* CdCl2-type NiCl2 [R-3m]: PBE+D3 (remark: D3 may have made this false; in its own antiferromagnetic order) magnetic moment 0.00 μB/atom
* CdI2-type titanium(II) chloride: r2SCAN+rVV10 (remark: in its own antiferromagnetic order) magnetic moment 0.00 μB/atom
* rhombohedral BiFeO3 [R3c]: optB88-vdW (remark: in its own antiferromagnetic order) magnetic moment 0.00 μB/atom [experimental value: BiFeO3 (perovskite): saturation moment per atom = 0.01 μB (in a saturating field, 5 K, weak ferromagnetism of canted antiferromagnet, epitaxial film, SQUID magnetometry)]
* CrAs [Pnma]: revPBE+D3 (remark: in its own antiferromagnetic order) magnetic moment 0.00 μB/atom [experimental value: CrAs (zincblende, F-43m): saturation moment per atom = 1.5 μB (film, 300 K, epitaxial on GaAs(001), field in plane, SQUID magnetometry)]
* Rh2Si [Pnma]: r2SCANh magnetic moment 0.12 μB/atom
* cubic Laves phase LaPt2: PBE magnetic moment 0.00 μB/atom
* cubic Laves phase HfZn2: B3LYP magnetic moment 0.32 μB/atom
* CoB [Pnma]: HSE06 magnetic moment 0.00 μB/atom
* Sr2Co2O5 [Ima2]: LDA magnetic moment 0.02 μB/atom
* Ca3Cr2Si3O12 garnet: B3LYP (remark: in its own antiferromagnetic order) magnetic moment 0.00 μB/atom
* osbornite (titanium(III) nitride): rev-vdW-DF2 magnetic moment 0.00 μB/atom
* C15 LaRh2 [Fd-3m]: PBE+D3 magnetic moment 0.00 μB/atom
* LaIr3 [R-3m]: r2SCAN+D3 magnetic moment 0.00 μB/atom
* GdPt [Pnma]: r2SCAN magnetic moment 3.63 μB/atom [experimental value: net moment = 3.35 μB/atom (at 4.2 K, from the spontaneous magnetisation)]
* Ba2BiFeS5 [Pnma]: r2SCAN0 (remark: in its own antiferromagnetic order) magnetic moment 0.00 μB/atom
* EuCdGeS4 [Ama2]: PBE (remark: in its own antiferromagnetic order) magnetic moment 0.00 μB/atom
* EuAuSb [P63/mmc]: PBE+D3 magnetic moment 2.33 μB/atom [experimental value: saturation moment per atom = 2.273 μB (single crystal, in a saturating field, in the basal plane, Isothermal magnetization at 2 K)]
* Eu (europium) [Im-3m]: vdW-DF3-opt2 (remark: in its own antiferromagnetic order) magnetic moment 0.00 μB/atom
* GdRh [Pm-3m]: vdW-DF-cx magnetic moment 3.51 μB/atom [experimental value: GdRh (phase not stated): saturation moment per atom = 3.3 μB (4.2 K)]
* TiAu2 [I4/mmm]: optB88-vdW (remark: in its own antiferromagnetic order) magnetic moment 0.00 μB/atom
* CsGdZnTe3 [Cmcm]: rev-vdW-DF2 (remark: in its own antiferromagnetic order) magnetic moment 0.00 μB/atom
* manganese(II) aluminate spinel: vdW-DF2 (remark: in its own antiferromagnetic order) magnetic moment 0.00 μB/atom
* Cs2CuCl4 (caesium tetrachlorocuprate) [Pnma]: LAK (remark: in its own antiferromagnetic order) magnetic moment 0.00 μB/atom [experimental value: Cs2CuCl4 (tetragonal layered, I4/mmm): saturation moment per atom = 0.1557 μB (in the basal plane, 2 K, SQUID magnetization)]
* Heusler Ni2TiGa: r2SCAN magnetic moment 0.00 μB/atom
* L12 Fe3Pt: rev-vdW-DF2 magnetic moment 2.10 μB/atom [experimental value: saturation moment per atom = 2.15 μB]
* LiCa3OsO6 [R-3c]: vdW-DF3-opt2 (remark: in its own antiferromagnetic order) magnetic moment 0.00 μB/atom
* GdPt2 [Fd-3m]: vdW-DF3-opt2 (remark: in its own antiferromagnetic order) magnetic moment 0.00 μB/atom [experimental value: net moment = 2.33 μB/atom (roughly, by magnetic measurements)]
* olivine lithium manganese(II) phosphate: r2SCAN+D3 (remark: D3 may have made this false; in its own antiferromagnetic order) magnetic moment 0.00 μB/atom
* CeNi2Al3 [P6/mmm]: LAK (remark: in its own antiferromagnetic order) magnetic moment 0.00 μB/atom
* MnNb2O6 (manganese(II) niobate) [Pbcn]: r2SCAN+U (remark: in its own antiferromagnetic order) magnetic moment 0.00 μB/atom
* YbP (ytterbium(III) phosphide) [Fm-3m]: LDA magnetic moment 0.00 μB/atom
* TiOCl [Pmmn]: rev-vdW-DF2 magnetic moment 0.00 μB/atom